First-principles data

## Ba$_2$InO$_3$Br (P4/nmm, No. 129)
HSE06 hybrid DFT results
calculated least direct gap: 3.81 eV

## ordered K$_{0.5}$Na$_{0.5}$Cl (R-3m, No. 166)
HSE06 hybrid DFT results
calculated least direct gap: 6.44 eV

## Mg$_3$TeO$_6$ (R-3, No. 148)
HSE06 hybrid DFT results
calculated least direct gap: 5.47 eV

## Ca$_6$HfS$_8$ (Fm-3m, No. 225)
HSE06 hybrid DFT results
calculated least direct gap: 3.28 eV

## BeSO$_4$ (I-4, No. 82)
HSE06 hybrid DFT results
calculated least direct gap: 9.20 eV
density: 2.42 g/cm³
energy above competing phases: -208 meV/atom
experiment: density = 2.5 g/cm³ (tetragonal, 298 K)

## RbSn$_3$As$_3$ (Pnma, No. 62)
HSE06 hybrid DFT results
calculated least direct gap: 1.41 eV
calculated band gap with spin-orbit coupling: 1.36 eV
density: 4.90 g/cm³
energy above competing phases: -66 meV/atom

## CuPt-ordered InGaP2 (R3m)
HSE06 hybrid DFT results
calculated least direct gap: 1.49 eV
calculated band gap with spin-orbit coupling: 1.46 eV
experiment: band gap = 1.8 eV (CuPt-ordered, 298 K, spontaneously ordered sample, approximate value), band gap = 1.8 eV (CuPt-ordered, 298 K, approximate, spontaneously ordered sample)

## Rb$_2$TiO$_3$ (Cmce, No. 64)
HSE06 hybrid DFT results
calculated least direct gap: 5.57 eV
density: 3.64 g/cm³
energy above competing phases: -37 meV/atom

## CaGa$_2$P$_2$ (P6$_3$/mmc, No. 194)
HSE06 hybrid DFT results
calculated least direct gap: 1.58 eV
calculated band gap with spin-orbit coupling: 0.75 eV

## SrCaHf$_7$O$_{16}$ (R3, No. 146)
HSE06 hybrid DFT results
calculated least direct gap: 6.17 eV

## Ca$_2$Ga$_2$GeO$_7$ (P2$_1$, No. 4)
HSE06 hybrid DFT results
calculated least direct gap: 5.06 eV

## AgBiS$_2$ (R-3m, No. 166)
HSE06 hybrid DFT results
calculated least direct gap: 1.78 eV

## Sm$_3$Si$_6$N$_{11}$ (P4bm, No. 100)
HSE06 hybrid DFT results
remark: 4f levels left out
calculated least direct gap: 4.20 eV
calculated band gap with spin-orbit coupling: 4.19 eV

## Al$_5$As$_3$Se$_3$ (Pmm2, No. 25)
HSE06 hybrid DFT results
calculated least direct gap: 2.07 eV
calculated band gap with spin-orbit coupling: 2.06 eV

## LiAlMo$_2$O$_8$ (P-1, No. 2)
HSE06 hybrid DFT results
calculated least direct gap: 5.06 eV

## Cs2PbNb6Cl18 (R-3)
HSE06 hybrid DFT results
calculated least direct gap: 1.62 eV
calculated band gap with spin-orbit coupling: 1.55 eV

## CaSn$_3$O$_4$ (P-62c, No. 190)
HSE06 hybrid DFT results
calculated least direct gap: 2.05 eV
calculated band gap with spin-orbit coupling: 2.04 eV

## RbScSnO$_4$ (Pm, No. 6)
HSE06 hybrid DFT results
calculated least direct gap: 4.69 eV

## MnSn2O6 (Pbcn)
HSE06 hybrid DFT results
calculated least direct gap: 3.38 eV
density: 6.63 g/cm³
energy above competing phases: 47 meV/atom

## SrZrO$_3$ (Cmcm, No. 63)
HSE06 hybrid DFT results
calculated least direct gap: 5.13 eV

## calcite-type FeBO$_3$
r²SCAN+U+rVV10 results
calculated least direct gap: 2.65 eV

## Ba2ZnS3 (Pnma)
r2SCAN meta-GGA results
calculated least direct gap: 2.36 eV
experiment: band gap = 3.18 eV (powder, optical absorption spectrum)

## Ca2ScSbO6 (P21/c)
HSE06 hybrid DFT results
calculated least direct gap: 5.94 eV
calculated band gap with spin-orbit coupling: 5.76 eV

## Ho$_2$VO$_4$(PO$_4$) (I-4m2, No. 119)
HSE06 hybrid DFT results
remark: 4f levels left out
calculated least direct gap: 4.67 eV
calculated band gap with spin-orbit coupling: 4.67 eV